DFT results

formula & space group & case & experiment & method & remark & result \\
\hline
ZnAu2Al & P63/mmc & - & - & LDA & - & density of electronic states g(E) within roughly 0.2 eV on either side of the Fermi level 0.200 states/eV per atom \\
Fe$_{2}$GdSi$_{2}$ & I4/mmm, No. 139 & - & - & WC & - & density of electronic states g(E) within roughly 0.2 eV on either side of the Fermi level 0.919 states/eV per atom; DOS spin polarization near E$_{F}$ 0.64 %; largest local spin magnetic moment μ$_{spin}$ 6.952 Bohr magnetons \\
NbO & Pm-3m & +1% uniaxial strain along [111], other dimensions held & - & OFR2 & - & density of electronic states g(E) within roughly 0.2 eV on either side of the Fermi level 0.365 states/eV per atom; total energy per atom referenced to zero strain 1.416 meV per atom; uniaxial stress σ (positive in tension) 4.017 GPa \\
HgPtTi & P4/nmm, No. 129 & - & - & r2SCAN & - & density of electronic states g(E) within roughly 0.2 eV on either side of the Fermi level 0.776 states/eV per atom \\
TiAuAl & P-62m & on the lattice of TiIrAl & - & PBEsol & - & density of electronic states g(E) within roughly 0.2 eV on either side of the Fermi level 0.907 states/eV per atom \\
C$_{3}$Si$_{2}$ & I4$_{1}$/amd, No. 141 & - & - & mTASK & - & density of electronic states g(E) within roughly 0.2 eV on either side of the Fermi level 0.112 states/eV per atom \\
InSb & P4/nmm, No. 129 & lattice parameters set to InBi values & - & HISS & doubtful & density of electronic states g(E) within roughly 0.2 eV on either side of the Fermi level 0.207 states/eV per atom; average Fermi velocity 5.242 10⁵ m/s \\
CGe$_{3}$Sn$_{6}$ & R3m, No. 160 & - & - & vdW-DF & - & density of electronic states g(E) within roughly 0.2 eV on either side of the Fermi level 0.131 states/eV per atom \\
MoPt2-type CrNi$_{2}$ & - & - & - & r2SCAN-L & - & density of electronic states g(E) within roughly 0.2 eV on either side of the Fermi level 0.979 states/eV per atom; average Fermi velocity 2.719 10⁵ m/s \\
AgAl$_{5}$ & Pmmm, No. 47 & - & - & PBEsol & - & density of electronic states g(E) within roughly 0.2 eV on either side of the Fermi level 0.371 states/eV per atom; isotropic shear modulus μ (Hill approximation) 24.78 GPa; Hill-averaged Young's modulus 67.97 GPa; isotropic Poisson ratio (VRH) 0.371; polycrystalline longitudinal sound velocity 5.420 km s⁻¹; S-wave velocity of the polycrystalline material 2.450 km s⁻¹ \\
GaTi$_{3}$Zn$_{2}$ & P4/mmm, No. 123 & - & - & AM05 & - & density of electronic states g(E) within roughly 0.2 eV on either side of the Fermi level 0.978 states/eV per atom \\
AgAuZn$_{8}$ & P2/m, No. 10 & - & - & r2SCAN & - & density of electronic states g(E) within roughly 0.2 eV on either side of the Fermi level 0.286 states/eV per atom \\
Cu$_{2}$RhTi & P4/mmm, No. 123 & - & - & PBEsol & - & density of electronic states g(E) within roughly 0.2 eV on either side of the Fermi level 0.977 states/eV per atom; average Fermi velocity 2.261 10⁵ m/s; isotropic shear modulus μ (Hill approximation) 53.02 GPa; Hill-averaged Young's modulus 145.6 GPa; second-order elastic constant C$_{11}$ 252.5 GPa; second-order elastic constant C$_{12}$ 165.0 GPa \\
AlNZr$_{2}$ & R$\bar{3}$m, No. 166 & - & - & PBEsol & - & density of electronic states g(E) within roughly 0.2 eV on either side of the Fermi level 0.371 states/eV per atom; average Fermi velocity 4.526 10⁵ m/s \\
Ni$_{5}$V & Cmmm, No. 65 & - & - & r2SCAN & - & density of electronic states g(E) within roughly 0.2 eV on either side of the Fermi level 1.073 states/eV per atom \\
L21 InMnPd$_{2}$ & - & - & ordered moment 4.3 μB (cubic, for Mn, 4.2 K) & r2SCAN-L & - & density of electronic states g(E) within roughly 0.2 eV on either side of the Fermi level 0.453 states/eV per atom; average Fermi velocity 7.623 10⁵ m/s; DOS spin polarization near E$_{F}$ -19.67 %; largest local spin magnetic moment μ$_{spin}$ 4.085 Bohr magnetons \\
CdAg & P4/nmm & - & - & WC & - & density of electronic states g(E) within roughly 0.2 eV on either side of the Fermi level 0.260 states/eV per atom; average Fermi velocity 12.62 10⁵ m/s \\
cubic inverse perovskite Ba$_{3}$NSn & - & - & - & LDA & - & density of electronic states g(E) within roughly 0.2 eV on either side of the Fermi level 1.394 states/eV per atom \\
Au$_{2}$MoPt$_{2}$ & P$\bar{3}$m1, No. 164 & uniaxial [1$\bar{1}$00] strain of -1% & - & HISS & - & density of electronic states g(E) within roughly 0.2 eV on either side of the Fermi level 0.522 states/eV per atom; total energy per atom referenced to zero strain 1.518 meV per atom; uniaxial stress σ (positive in tension) -2.768 GPa \\
Ag & Fm-3m & +3% biaxial strain in the (111) plane & unstrained Ag (Fm-3m): plasma energy 9.2 eV (Drude fit with constant interband permittivity), plasma energy 9.12 eV (Drude model), plasma energy 9.1 eV (300 K, infrared Drude fit) & r2SCAN & - & density of electronic states g(E) within roughly 0.2 eV on either side of the Fermi level 0.260 states/eV per atom; average Fermi velocity 14.73 10⁵ m/s; directionally averaged bare plasma frequency 9.205 eV; ab-plane unscreened plasma frequency 9.137 eV; Drude ħω_p (c-axis component) 9.339 eV; ρ$_{0λ}$ averaged over transport directions 8.722 10⁻¹⁶ Ω m² \\
Mo$_{4}$NbTa & Cmmm, No. 65 & - & - & optB86b-vdW & - & density of electronic states g(E) within roughly 0.2 eV on either side of the Fermi level 0.454 states/eV per atom \\
Ge$_{3}$S$_{4}$Te$_{2}$ & P$\bar{3}$m1, No. 164 & - & - & N12 & - & density of electronic states g(E) within roughly 0.2 eV on either side of the Fermi level 0.457 states/eV per atom \\
tetragonal Si$_{2}$Sr & - & - & - & OFR2 & - & density of electronic states g(E) within roughly 0.2 eV on either side of the Fermi level 0.297 states/eV per atom \\
CuNbRuTa & P2/m, No. 10 & - & - & LDA & - & density of electronic states g(E) within roughly 0.2 eV on either side of the Fermi level 0.778 states/eV per atom; average Fermi velocity 4.751 10⁵ m/s \\
B20 NiSi & P213 & -2.4% uniaxial strain along [111] & - & HSE06 & - & density of electronic states g(E) within roughly 0.2 eV on either side of the Fermi level 0.235 states/eV per atom; total energy per atom referenced to zero strain 4.444 meV per atom; uniaxial stress σ (positive in tension) -4.654 GPa \\
S$_{2}$V & R3m, No. 160 & uniaxial [1$\bar{1}$00] strain of -2.4% & - & r2SCAN+D3(BJ) & - & density of electronic states g(E) within roughly 0.2 eV on either side of the Fermi level 0.210 states/eV per atom; average Fermi velocity 1.584 10⁵ m/s; DOS spin polarization near E$_{F}$ -67.51 %; largest local spin magnetic moment μ$_{spin}$ 0.936 Bohr magnetons; total energy per atom referenced to zero strain 5.331 meV per atom; uniaxial stress σ (positive in tension) -4.101 GPa \\
Co4N & Pm-3m & +1.5% biaxial strain in the (111) plane & Co4N (Pm-3m): ordered moment 1.48 μB (film, for Co, 300 K, XMCD) & r2SCAN+SOC & - & density of electronic states g(E) within roughly 0.2 eV on either side of the Fermi level 0.902 states/eV per atom; largest local spin magnetic moment μ$_{spin}$ 2.089 Bohr magnetons; maximum on-site orbital magnetic moment (absolute value) 0.085 Bohr magnetons \\
La$_{3}$Sn & I4/mmm, No. 139 & - & - & r2SCAN & - & density of electronic states g(E) within roughly 0.2 eV on either side of the Fermi level 1.255 states/eV per atom; average Fermi velocity 3.669 10⁵ m/s; directionally averaged bare plasma frequency 4.287 eV; ab-plane unscreened plasma frequency 4.477 eV; Drude ħω_p (c-axis component) 3.878 eV; ρ$_{0λ}$ averaged over transport directions 11.83 10⁻¹⁶ Ω m² \\
CrNb$_{5}$ & Cmmm, No. 65 & at a pressure of 15 GPa & - & HISS & - & density of electronic states g(E) within roughly 0.2 eV on either side of the Fermi level 0.844 states/eV per atom \\
TaTiW$_{8}$ & P$\bar{1}$, No. 2 & - & - & r2SCAN+SOC & - & density of electronic states g(E) within roughly 0.2 eV on either side of the Fermi level 0.445 states/eV per atom \\
CdHf$_{5}$ & P4/mmm, No. 123 & +2% [100] uniaxial strain, lateral dimensions fixed & - & HSE06 & - & density of electronic states g(E) within roughly 0.2 eV on either side of the Fermi level 0.823 states/eV per atom; total energy per atom referenced to zero strain 5.339 meV per atom; uniaxial stress σ (positive in tension) 3.697 GPa \\
CoO$_{6}$Sr$_{3}$ & C2/m, No. 12 & lattice parameters set to Ba$_{3}$CoO$_{6}$ values & - & PBEsol & doubtful: two programs disagree under PBEsol & density of electronic states g(E) within roughly 0.2 eV on either side of the Fermi level 0.614 states/eV per atom \\